Relaxed structures from a DFT study of As on O's site in In2O3 (Ia-3)

They can include metastable forms and reference structures, such as a clean host or a free molecule. Learned potentials proposed many of the starting structures, and made any amorphous part.

A periodic cell (AsIn64O95, charge +7), relaxed in r2SCAN:
160
Lattice="-10.1568 -10.1568 0 -10.1568 0 -10.1568 0 -10.1568 -10.1568" pbc="T T T"
In -15.259 -15.232 -20.263
O -11.534 -11.517 -19.4
O -16.58 -16.243 -18.869
O -14.271 -13.815 -18.941
O -8.951 -10.894 -18.337
In -12.413 -10.253 -17.892
In -13.06 -15.273 -17.763
In -15.254 -12.704 -17.423
O -13.879 -11.141 -16.673
O -16.354 -18.902 -16.647
O -14.288 -16.696 -16.558
O -16.57 -14.272 -16.635
O -11.146 -11.604 -16.633
O -11.753 -8.804 -16.257
O -18.986 -16.667 -16.244
O -13.778 -13.916 -16.211
In -9.106 -11.33 -16.161
O -9.228 -9.254 -15.562
In -17.649 -17.954 -15.3
In -12.679 -12.378 -15.313
In -12.704 -17.442 -15.224
In -15.19 -15.201 -15.227
In -17.747 -13.003 -15.205
In -15.226 -10.162 -15.241
In -5.17 -10.177 -15.207
As -10.803 -9.178 -14.884
O -13.919 -18.98 -14.284
O -16.628 -16.519 -14.265
O -13.798 -8.809 -14.281
O -11.474 -13.714 -14.222
O -8.622 -11.675 -14.141
O -10.844 -7.674 -14.062
O -11.265 -10.535 -14.014
O -11.125 -16.607 -13.9
O -16.18 -13.774 -13.903
O -14.063 -11.563 -13.896
O -6.641 -9.13 -13.858
O -13.876 -16.195 -13.809
O -8.742 -14.409 -13.807
O -18.988 -14.301 -13.815
In -15.221 -17.751 -13.027
In -9.979 -12.864 -12.937
In -17.415 -15.221 -12.705
In -12.338 -15.233 -12.692
In -2.9 -10.155 -12.689
In -13.06 -10.114 -12.651
In -7.88 -10.308 -12.636
In -12.447 -4.953 -12.613
In -10.16 -17.769 -12.359
In -15.156 -12.713 -12.393
In -5.07 -12.689 -12.286
In -10.197 -7.639 -12.042
O -11.502 -19.345 -11.558
O -8.807 -16.235 -11.564
O -13.859 -14.265 -11.583
O -16.522 -11.161 -11.624
O -8.844 -6.057 -11.613
O -11.112 -13.824 -11.471
O -9.175 -11.609 -11.457
O -6.381 -11.162 -11.534
O -11.502 -9.254 -11.498
O -14.231 -8.716 -11.494
O -4.135 -8.74 -11.511
O -6.067 -6.513 -11.519
O -11.133 -3.625 -11.474
O -19.303 -11.589 -11.35
O -8.697 -8.864 -11.281
O -16.616 -13.947 -11.167
O -11.656 -6.392 -11.23
O -11.568 -16.58 -11.122
O -6.526 -13.912 -11.094
O -13.757 -11.508 -11.148
O -3.644 -11.477 -11.106
In -17.693 -12.443 -10.252
In -7.605 -17.437 -10.172
In -15.199 -15.262 -10.191
In -10.145 -15.234 -10.166
In -15.17 -10.189 -10.221
In -2.567 -7.948 -10.199
In -7.59 -7.275 -10.175
In -10.152 -5.072 -10.185
In -10.144 -20.27 -10.129
In -12.678 -13.052 -10.141
In -7.591 -12.379 -10.075
In -10.166 -10.217 -10.091
In -5.081 -10.152 -10.135
In -12.717 -7.975 -10.101
In -12.754 -2.872 -10.143
O -16.569 -8.811 -9.293
O -8.753 -13.89 -9.17
O -6.546 -8.825 -9.206
O -13.797 -6.418 -9.19
O -3.647 -6.429 -9.183
O -8.726 -3.685 -9.176
O -11.608 -11.517 -9.133
O -16.206 -11.666 -8.887
O -9.194 -6.493 -8.867
O -9.156 -16.629 -8.826
O -14.267 -13.809 -8.841
O -6.046 -11.563 -8.783
O -3.738 -9.172 -8.751
O -11.121 -8.723 -8.815
O -6.414 -6.028 -8.766
O -11.546 -4.189 -8.798
O -11.476 -14.315 -8.686
O -8.821 -11.128 -8.699
O -13.914 -9.223 -8.706
O -0.984 -8.741 -8.737
In -10.277 -2.676 -8.103
In -15.2 -7.604 -7.98
In -5.123 -7.624 -8.004
In -10.182 -12.689 -7.936
In -17.194 -10.154 -7.829
In -7.912 -15.183 -7.656
In -12.386 -10.167 -7.567
In -7.285 -10.143 -7.587
In -7.928 -5.077 -7.648
In -2.918 -5.043 -7.65
In -0.154 -7.395 -7.41
In -10.153 -7.609 -7.272
In -5.065 -2.581 -7.303
O -14.04 -11.132 -6.496
O -8.826 -9.164 -6.471
O -4.186 -6.443 -6.491
O -11.485 -6.025 -6.498
O -6.386 -4.111 -6.501
O -9.14 -13.786 -6.432
O -11.184 -11.604 -6.369
O -6.029 -8.723 -6.421
O -9.168 -3.443 -6.365
O -1.408 -6.04 -6.339
O -8.705 -6.346 -6.086
O -6.486 -11.488 -6.019
O -11.599 -8.823 -6.028
O -3.645 -3.74 -6.033
O -6.791 -1.297 -6.041
In -10.12 -15.109 -5.156
In -2.793 -7.203 -5.157
In -7.61 -7.947 -5.079
In -10.156 -5.068 -5.095
In -5.041 -5.093 -5.062
In -12.737 -12.361 -5.042
In -10.171 -10.156 -5.046
In -7.42 -3.121 -4.923
O -6.439 -6.44 -4.107
O -1.427 -3.868 -4.076
O -8.753 -11.513 -4.032
O -9.174 -8.727 -3.717
O -4.181 -1.42 -3.731
O -11.53 -11.19 -3.619
O -6.395 -9.205 -3.65
O -3.634 -6.056 -3.623
O -5.914 -3.757 -3.643
In -5.093 -7.65 -2.854
In -10.141 -12.683 -2.823
In -7.934 -10.146 -2.518
In -7.221 -5.164 -2.468
O -3.789 -4.086 -1.361
O -6.003 -6.53 -1.307
O -8.723 -8.841 -0.926

A periodic cell (AsIn32O47, charge +7), relaxed in HSE06 with forces of up to 0.18 eV/Å left:
80
Lattice="0 0 -10.1568 0 10.1568 0 10.1568 0 0" pbc="T T T"
In 5.14 0.029 -10.122
In 2.598 2.98 -10.121
In 0.005 5.099 -10.14
In 5.074 5.122 -10.128
In 2.597 7.948 -10.075
In 7.548 2.314 -10.042
In 0.124 10.153 -9.934
O 3.728 1.424 -9.272
O 8.746 8.825 -9.274
O 1.409 6.453 -9.156
O 6.498 3.805 -9.13
O 0.982 3.697 -8.831
O 6.095 6.517 -8.816
O 6.421 1.01 -8.673
O 9.132 1.424 -8.745
O 3.762 4.155 -8.715
O 8.791 5.938 -8.721
O 4.107 8.794 -8.73
O 1.319 9.209 -8.458
In 10.022 7.495 -8.109
In 5.075 2.606 -7.943
In 3.038 0.196 -7.728
In 2.276 5.159 -7.665
In 7.854 10.03 -7.688
In 7.281 5.067 -7.563
In 0.07 2.651 -7.265
In 5.139 7.586 -7.339
O 1.387 1.143 -6.591
O 3.824 6.103 -6.529
O 9.097 8.705 -6.539
O 6.282 9.181 -6.478
O 4.102 1.479 -6.404
O 6.062 3.662 -6.411
O 0.991 6.89 -6.351
O 8.837 3.966 -6.262
O 1.445 3.984 -6.052
In 0.92 9.295 -6.132
O 6.553 6.404 -6.035
O 3.113 9.001 -5.838
O 8.862 1.113 -5.379
In 0.049 5.351 -5.206
In 2.53 2.336 -5.094
In 7.445 2.76 -5.121
In 7.532 7.978 -5.083
In 4.886 0.003 -5.045
In 5.177 5.067 -5.046
In 2.761 7.114 -5.041
O 6.28 1.338 -4.117
O 3.716 3.793 -4.102
O 8.771 6.374 -4.049
O 0.854 9.602 -4
As 9.633 0.57 -3.937
O 0.645 1.973 -3.859
O 5.907 8.738 -3.765
O 4.214 6.448 -3.697
O 8.653 9.171 -3.652
O 3.535 1.066 -3.604
O 6.626 4.038 -3.646
O 1.385 6.3 -3.642
In 5.055 2.58 -2.83
In 10.105 7.638 -2.75
In 7.016 10.149 -2.569
In 2.941 5.133 -2.512
In 7.855 5.197 -2.454
O 8.946 1.081 -2.426
In 2.276 0.079 -2.317
In 5.045 7.642 -2.147
In 0.145 2.705 -1.994
O 1.385 4.238 -1.398
O 6.365 6.101 -1.395
O 6.176 1.479 -1.293
O 4.121 3.695 -1.327
O 9.149 6.5 -1.284
O 0.992 8.799 -1.275
O 3.758 9.214 -1.321
O 8.725 3.699 -1.073
O 6.489 8.852 -0.966
O 1.342 1.38 -0.871
O 3.651 6.455 -0.938
In 7.559 7.29 -0.005

A periodic cell (AsIn32O47, charge +6, net moment 1 μB), relaxed in HSE06 with forces of up to 0.21 eV/Å left:
80
Lattice="0 0 -10.1568 0 10.1568 0 10.1568 0 0" pbc="T T T"
In 5.141 0.029 -10.122
In 2.592 2.98 -10.122
In 0.003 5.098 -10.137
In 5.075 5.121 -10.128
In 2.592 7.951 -10.075
In 7.556 2.31 -10.042
In 0.117 0.001 -9.938
O 3.725 1.424 -9.276
O 8.741 8.824 -9.264
O 1.409 6.452 -9.155
O 6.495 3.803 -9.133
O 0.98 3.693 -8.83
O 6.091 6.517 -8.814
O 6.417 1.01 -8.673
O 9.13 1.422 -8.74
O 3.759 4.155 -8.714
O 8.787 5.938 -8.724
O 4.109 8.794 -8.733
O 1.318 9.207 -8.464
In 10.02 7.492 -8.102
In 5.075 2.605 -7.945
In 3.034 0.195 -7.731
In 2.268 5.156 -7.659
In 7.861 10.042 -7.673
In 7.284 5.064 -7.562
In 0.063 2.646 -7.261
In 5.136 7.588 -7.335
O 1.39 1.136 -6.594
O 3.821 6.101 -6.525
O 9.097 8.697 -6.531
O 6.284 9.18 -6.475
O 4.105 1.478 -6.408
O 6.059 3.66 -6.411
O 8.832 3.974 -6.271
O 0.993 6.876 -6.35
O 1.447 3.973 -6.052
In 0.922 9.29 -6.128
O 6.547 6.402 -6.038
O 3.126 8.997 -5.848
O 8.867 1.115 -5.395
In 0.047 5.341 -5.192
In 2.532 2.333 -5.097
In 7.451 2.766 -5.117
In 7.534 7.971 -5.081
In 4.889 0 -5.046
In 5.174 5.066 -5.046
In 2.758 7.118 -5.036
O 6.283 1.337 -4.118
O 3.712 3.793 -4.099
O 8.764 6.386 -4.045
O 0.858 9.592 -3.995
As 9.635 0.571 -3.945
O 0.654 1.968 -3.87
O 5.91 8.737 -3.762
O 4.216 6.449 -3.695
O 8.652 9.177 -3.653
O 3.541 1.065 -3.608
O 6.612 4.039 -3.645
O 1.387 6.297 -3.634
In 5.054 2.58 -2.832
In 10.107 7.644 -2.751
In 7.02 10.151 -2.568
In 2.94 5.136 -2.511
In 7.863 5.192 -2.458
O 8.943 1.095 -2.44
In 2.274 0.082 -2.32
In 5.049 7.642 -2.146
In 0.143 2.721 -2.013
O 1.389 4.245 -1.392
O 6.37 6.098 -1.395
O 6.172 1.479 -1.293
O 4.122 3.696 -1.326
O 9.153 6.508 -1.279
O 0.995 8.8 -1.268
O 3.76 9.216 -1.324
O 8.724 3.702 -1.069
O 6.491 8.851 -0.965
O 1.34 1.39 -0.885
O 3.655 6.458 -0.934
In 7.562 7.29 -0.002

A periodic cell (AsIn32O47, charge +7), relaxed in DD-RSH-CAM:
80
Lattice="0 0 -10.1568 0 10.1568 0 10.1568 0 0" pbc="T T T"
In 5.129 0.027 -10.128
In 2.611 2.978 -10.122
In 0.016 5.112 -10.137
In 5.082 5.115 -10.137
In 2.607 7.938 -10.083
In 7.538 2.312 -10.05
In 0.134 10.145 -9.927
O 3.731 1.422 -9.257
O 8.754 8.808 -9.285
O 6.493 3.795 -9.128
O 1.419 6.46 -9.148
O 9.127 1.412 -8.753
O 0.995 3.707 -8.836
O 6.111 6.502 -8.826
O 6.42 1.005 -8.694
O 3.769 4.151 -8.725
O 8.804 5.944 -8.716
O 4.103 8.787 -8.727
O 1.314 9.215 -8.446
In 10.036 7.5 -8.098
In 5.076 2.601 -7.94
In 3.036 0.183 -7.721
In 2.29 5.152 -7.672
In 7.838 10.005 -7.731
In 7.285 5.063 -7.572
In 5.159 7.571 -7.357
In 0.081 2.664 -7.283
O 1.385 1.169 -6.59
O 9.09 8.734 -6.55
O 3.823 6.118 -6.535
O 6.279 9.169 -6.487
O 4.102 1.466 -6.409
O 6.066 3.666 -6.416
O 8.839 3.954 -6.273
O 0.976 6.897 -6.342
O 1.447 3.992 -6.06
In 0.897 9.335 -6.12
O 6.56 6.409 -6.043
O 3.065 9.024 -5.823
O 8.865 1.133 -5.301
In 0.049 5.354 -5.215
In 2.523 2.337 -5.088
In 7.439 2.754 -5.124
In 5.181 5.071 -5.051
In 2.752 7.117 -5.056
In 7.532 7.995 -5.088
In 4.879 0.009 -5.045
O 6.263 1.343 -4.113
O 3.723 3.789 -4.104
O 8.78 6.377 -4.047
O 0.828 9.613 -3.992
As 9.633 0.573 -3.895
O 0.669 1.946 -3.804
O 5.898 8.746 -3.771
O 6.635 4.043 -3.657
O 4.206 6.446 -3.709
O 3.526 1.067 -3.609
O 1.389 6.303 -3.647
O 8.644 9.172 -3.64
In 5.05 2.58 -2.839
In 10.101 7.628 -2.748
In 7.008 10.147 -2.573
In 2.943 5.134 -2.517
In 7.853 5.199 -2.456
O 8.946 1.075 -2.397
In 2.273 0.082 -2.318
In 5.046 7.637 -2.156
In 0.149 2.702 -1.962
O 1.396 4.234 -1.384
O 6.37 6.102 -1.397
O 6.171 1.469 -1.299
O 4.124 3.697 -1.335
O 9.148 6.488 -1.287
O 0.998 8.799 -1.281
O 3.752 9.209 -1.319
O 8.73 3.7 -1.068
O 6.476 8.845 -0.974
O 1.346 1.375 -0.861
O 3.665 6.452 -0.948
In 7.564 7.286 -0.017

A periodic cell (AsIn32O47, charge +6, net moment 1 μB), relaxed in DD-RSH-CAM with forces of up to 0.10 eV/Å left:
80
Lattice="0 0 -10.1568 0 10.1568 0 10.1568 0 0" pbc="T T T"
In 5.129 0.027 -10.129
In 2.605 2.978 -10.122
In 0.013 5.11 -10.134
In 5.083 5.114 -10.137
In 2.602 7.942 -10.083
In 7.544 2.31 -10.048
In 0.127 10.15 -9.931
O 3.726 1.42 -9.26
O 8.749 8.808 -9.275
O 6.49 3.795 -9.13
O 1.418 6.459 -9.147
O 0.993 3.704 -8.834
O 6.106 6.503 -8.827
O 6.415 1.004 -8.694
O 9.125 1.409 -8.745
O 3.766 4.152 -8.723
O 8.8 5.945 -8.721
O 4.105 8.788 -8.728
O 1.314 9.211 -8.453
In 10.033 7.495 -8.091
In 5.076 2.601 -7.941
In 3.033 0.182 -7.722
In 2.281 5.151 -7.666
In 7.842 10.015 -7.718
In 7.29 5.059 -7.57
In 5.156 7.571 -7.353
In 0.074 2.659 -7.281
O 1.387 1.16 -6.595
O 3.82 6.117 -6.531
O 9.091 8.725 -6.543
O 6.28 9.169 -6.483
O 4.103 1.466 -6.412
O 6.062 3.665 -6.416
O 8.834 3.959 -6.281
O 0.98 6.881 -6.344
O 1.448 3.979 -6.06
In 0.899 9.329 -6.118
O 6.554 6.406 -6.046
O 3.077 9.02 -5.83
O 8.873 1.133 -5.316
In 0.046 5.344 -5.201
In 2.525 2.336 -5.092
In 7.445 2.76 -5.12
In 5.178 5.071 -5.051
In 2.749 7.119 -5.052
In 7.537 7.986 -5.085
In 4.883 0.007 -5.047
O 6.267 1.342 -4.114
O 3.718 3.791 -4.101
O 8.773 6.393 -4.045
O 0.833 9.605 -3.988
As 9.637 0.574 -3.903
O 0.679 1.942 -3.814
O 5.902 8.745 -3.768
O 6.618 4.045 -3.657
O 4.206 6.447 -3.707
O 3.532 1.065 -3.612
O 1.391 6.303 -3.639
O 8.644 9.182 -3.639
In 5.05 2.581 -2.841
In 10.104 7.633 -2.747
In 7.011 10.15 -2.572
In 2.941 5.136 -2.515
In 7.862 5.194 -2.462
O 8.941 1.093 -2.411
In 2.273 0.085 -2.319
In 5.05 7.636 -2.156
In 0.146 2.718 -1.982
O 1.399 4.24 -1.379
O 6.374 6.099 -1.399
O 6.166 1.469 -1.299
O 4.123 3.698 -1.333
O 9.153 6.495 -1.282
O 1.002 8.801 -1.275
O 3.755 9.211 -1.322
O 8.729 3.704 -1.062
O 6.478 8.845 -0.973
O 1.343 1.385 -0.873
O 3.668 6.455 -0.944
In 7.566 7.285 -0.016

A periodic cell (AsIn32O47, charge +5), relaxed in r2SCAN with forces of up to 0.22 eV/Å left:
80
Lattice="0 0 -10.1568 0 10.1568 0 10.1568 0 0" pbc="T T T"
In 10.142 0.005 -10.082
In 7.609 2.182 -10.092
In 2.574 7.922 -10.123
In 5.117 10.139 -10.141
O 3.705 1.389 -9.31
O 6.519 3.72 -9.187
O 1.421 6.421 -9.19
O 8.727 8.753 -9.235
O 6.093 6.448 -8.852
O 1.015 3.65 -8.848
O 8.8 5.907 -8.764
O 4.109 8.723 -8.767
O 6.428 0.929 -8.71
O 3.773 4.107 -8.748
O 9.169 1.358 -8.597
O 1.284 9.223 -8.513
In 10.027 7.443 -8.093
In 5.142 2.575 -7.997
In 3.06 0.139 -7.775
In 2.264 5.114 -7.685
In 7.901 10.03 -7.657
In 7.306 4.998 -7.613
In 5.17 7.546 -7.364
In 0.082 2.604 -7.276
O 1.498 1.157 -6.578
O 3.835 6.064 -6.568
O 4.241 1.399 -6.472
O 9.117 8.668 -6.492
O 6.312 9.157 -6.48
O 6.111 3.61 -6.399
O 8.86 4.005 -6.442
O 0.983 6.743 -6.367
In 0.934 9.31 -6.193
O 6.581 6.395 -6.077
O 1.481 3.9 -6.049
O 3.145 8.979 -5.892
O 9.044 1.118 -5.505
In 2.746 2.362 -5.284
In 5.207 5.071 -5.078
In 0.013 5.185 -5.073
In 2.729 7.088 -5.093
In 7.56 7.973 -5.069
In 7.649 2.877 -5.019
In 5.003 10.15 -5.036
O 6.445 1.349 -4.1
O 3.711 3.804 -4.146
O 8.775 6.547 -4.072
O 0.942 9.66 -4.105
As 9.669 0.601 -3.956
O 3.545 1.076 -3.71
O 9.301 3.719 -3.714
O 4.207 6.458 -3.738
O 5.989 8.753 -3.736
O 6.498 4.099 -3.643
O 1.399 6.284 -3.637
O 8.695 9.325 -3.552
In 5.082 2.595 -2.88
In 10.131 7.632 -2.771
In 2.894 5.116 -2.532
In 7.983 5.097 -2.528
In 2.322 0.041 -2.388
In 7.082 0.034 -2.424
In 5.098 7.578 -2.174
In 10.066 2.615 -2.072
O 1.339 4.135 -1.471
O 6.43 6.029 -1.45
O 4.097 3.691 -1.38
O 3.774 9.162 -1.378
O 8.755 0.94 -1.285
O 5.982 1.469 -1.307
O 9.203 6.49 -1.308
O 1.019 8.774 -1.332
O 1.371 1.382 -1.059
O 3.666 6.421 -0.962
O 8.693 3.741 -0.927
O 6.477 8.784 -0.942
In 2.568 2.932 -0.05
In 0.016 5.039 -0.017
In 5.108 5.054 -0.029
In 7.595 7.219 -0.032

A periodic cell (AsIn32O47, charge +7), relaxed in r2SCAN with forces of up to 0.15 eV/Å left:
80
Lattice="0 0 -10.1568 0 10.1568 0 10.1568 0 0" pbc="T T T"
In 5.137 0.03 -10.122
In 7.558 2.31 -10.056
In 2.597 2.98 -10.125
In 0.007 5.112 -10.136
In 5.075 5.117 -10.131
In 2.589 7.955 -10.08
In 0.11 0.012 -9.953
O 3.725 1.421 -9.286
O 8.735 8.833 -9.285
O 1.416 6.459 -9.156
O 6.503 3.805 -9.141
O 0.98 3.699 -8.836
O 6.099 6.511 -8.821
O 6.415 1.011 -8.674
O 9.125 1.432 -8.745
O 3.764 4.159 -8.709
O 8.796 5.929 -8.711
O 4.105 8.785 -8.734
O 1.306 9.217 -8.456
In 10.022 7.501 -8.104
In 5.073 2.605 -7.949
In 3.033 0.191 -7.734
In 2.277 5.168 -7.659
In 7.838 10.026 -7.69
In 7.283 5.052 -7.564
In 0.063 2.654 -7.277
In 5.143 7.579 -7.343
O 1.381 1.163 -6.591
O 3.828 6.104 -6.529
O 9.071 8.707 -6.525
O 6.268 9.186 -6.475
O 4.111 1.477 -6.408
O 6.059 3.649 -6.411
O 8.829 3.961 -6.265
O 0.988 6.9 -6.344
In 0.9 9.311 -6.134
O 1.448 3.987 -6.045
O 6.561 6.398 -6.037
O 3.09 9.028 -5.833
O 8.875 1.096 -5.371
In 0.048 5.343 -5.2
In 2.536 2.341 -5.108
In 7.452 2.733 -5.13
In 7.529 7.976 -5.079
In 5.184 5.063 -5.047
In 2.759 7.128 -5.037
In 4.88 10.153 -5.045
O 6.294 1.32 -4.117
O 3.713 3.796 -4.106
O 8.767 6.379 -4.055
O 0.871 9.573 -3.985
As 9.643 0.558 -3.912
O 0.681 1.962 -3.846
O 5.898 8.722 -3.772
O 6.632 4.027 -3.651
O 4.227 6.453 -3.704
O 3.55 1.073 -3.613
O 1.386 6.288 -3.629
O 8.652 9.146 -3.625
In 5.06 2.575 -2.836
In 10.111 7.645 -2.749
In 7.015 10.136 -2.559
In 2.944 5.135 -2.522
In 7.856 5.199 -2.465
O 8.957 1.075 -2.374
In 2.278 0.097 -2.327
In 5.042 7.638 -2.143
In 0.144 2.74 -2
O 1.391 4.263 -1.396
O 6.359 6.093 -1.405
O 6.172 1.481 -1.296
O 4.126 3.687 -1.329
O 9.156 6.503 -1.281
O 0.991 8.808 -1.275
O 3.761 9.22 -1.329
O 8.715 3.714 -1.07
O 6.492 8.846 -0.958
O 1.341 1.399 -0.871
O 3.643 6.451 -0.936
In 7.563 7.281 -0.007

A periodic cell (AsIn32O47, charge +5), relaxed in r2SCAN with forces of up to 0.15 eV/Å left:
80
Lattice="0 0 -10.1568 0 10.1568 0 10.1568 0 0" pbc="T T T"
In 10.145 0 -10.076
In 7.609 2.179 -10.089
In 2.574 7.914 -10.131
In 5.123 10.137 -10.146
O 3.708 1.382 -9.311
O 6.515 3.719 -9.192
O 1.423 6.425 -9.203
O 8.729 8.747 -9.223
O 1.005 3.656 -8.851
O 6.088 6.441 -8.857
O 8.797 5.914 -8.758
O 4.113 8.711 -8.774
O 6.424 0.922 -8.708
O 3.762 4.11 -8.728
O 9.161 1.355 -8.594
O 1.28 9.225 -8.513
In 10.044 7.438 -8.083
In 5.137 2.574 -8.003
In 3.08 0.12 -7.772
In 2.245 5.119 -7.665
In 7.891 10.015 -7.664
In 7.298 4.996 -7.619
In 5.171 7.531 -7.371
In 0.073 2.616 -7.277
O 1.539 1.202 -6.64
O 3.832 6.074 -6.561
O 4.266 1.383 -6.471
O 9.127 8.645 -6.477
O 6.31 9.147 -6.48
O 6.094 3.609 -6.4
O 8.84 4 -6.442
O 0.982 6.63 -6.404
In 0.883 9.431 -6.204
O 6.583 6.389 -6.082
O 1.471 3.872 -6.024
O 3.088 9.001 -5.892
O 9.102 1.105 -5.545
In 2.77 2.363 -5.294
In 5.194 5.079 -5.08
In 0.008 5.166 -5.063
In 2.697 7.105 -5.109
In 7.562 7.955 -5.064
In 5.021 0 -5.034
In 7.637 2.88 -5.026
O 6.49 1.335 -4.1
O 3.704 3.813 -4.138
O 8.766 6.525 -4.064
O 0.976 9.755 -4.098
As 9.653 0.619 -3.94
O 4.191 6.483 -3.754
O 3.581 1.085 -3.703
O 9.293 3.7 -3.709
O 6.001 8.751 -3.735
O 6.484 4.099 -3.645
O 1.39 6.308 -3.636
O 8.725 9.289 -3.56
In 5.093 2.601 -2.871
In 10.111 7.632 -2.757
In 2.894 5.118 -2.541
In 7.971 5.089 -2.525
In 7.102 0.023 -2.418
In 2.338 0.054 -2.379
In 5.1 7.571 -2.177
In 10.066 2.637 -2.046
O 1.337 4.146 -1.471
O 6.422 6.024 -1.452
O 4.092 3.682 -1.371
O 3.784 9.158 -1.385
O 8.764 0.932 -1.291
O 5.993 1.464 -1.311
O 9.194 6.487 -1.301
O 1.024 8.779 -1.335
O 1.369 1.39 -1.051
O 3.664 6.414 -0.969
O 8.684 3.747 -0.914
O 6.484 8.778 -0.941
In 2.569 2.937 -0.036
In 5.099 5.048 -0.029
In 0.016 5.053 -0.012
In 7.594 7.212 -0.024
